Task: estimate the GGA-PBE result for C15 Rh2Y.
Answer: lattice parameter a 7.547 Å
Experiment gives Rh2Y (Fd-3m) a = 7.459 Å (C15 Cu2Mg type).

Q: What does AM05 give for L21 TiRu2Si?
A: The lattice parameter a is 5.927 Å.
Measurements on TiRu2Si (Fm-3m) find a = 5.96 Å (L2_1, powder, XRD Rietveld refinement).

Q: What does HSEsol give for orthorhombic NiYSi3 (#65)?
A: The lattice parameter a is 3.885 Å, the unit-cell parameter b is 20.793 Å and the length of lattice vector c is 3.908 Å.
Experimentally, it has a = 3.93, b = 21.021, c = 3.96 Å (single crystal, single-crystal X-ray diffraction, on the paper's own axes).

Q: What does revTPSS give for C15 ScIr2 (Fd-3m)?
A: The lattice parameter a is 7.330 Å.
In experiments on it, a = 7.347 Å (C15).

Task: estimate the B3LYP result for tetragonal gold(I) iodide (AuI) (#138) (remark: it relaxed far from the starting structure).
Answer: lattice parameter a 5.532 Å and length of lattice vector c 21.213 Å
Measurements on it find a = 4.35 Å (AuI type, tetragonal).

Q: What does HSEsol give for orthorhombic barium zinc oxysulfide (BaZnOS) (#63)?
A: The lattice parameter a is 3.918 Å, the unit-cell parameter b is 12.743 Å and the length of lattice vector c is 6.046 Å.
Experiment gives it a = 3.962, b = 12.854, c = 6.117 Å (240 K, diffraction, on the paper's own axes).

Task: estimate the revTPSS result for tetragonal Au2Zr (#139).
Answer: lattice parameter a 3.538 Å and length of lattice vector c 8.786 Å
Experimentally, it has a = 3.544, c = 8.732 Å (MoSi2 type).

Task: estimate the PBE0 result for orthorhombic ZnDyCsTe3 (#63).
Answer: lattice parameter a 4.423 Å, unit-cell parameter b 17.196 Å and length of lattice vector c 11.693 Å
Experimentally, it has a = 4.384, b = 16.709, c = 11.619 Å (153 K, diffraction, on the paper's own axes).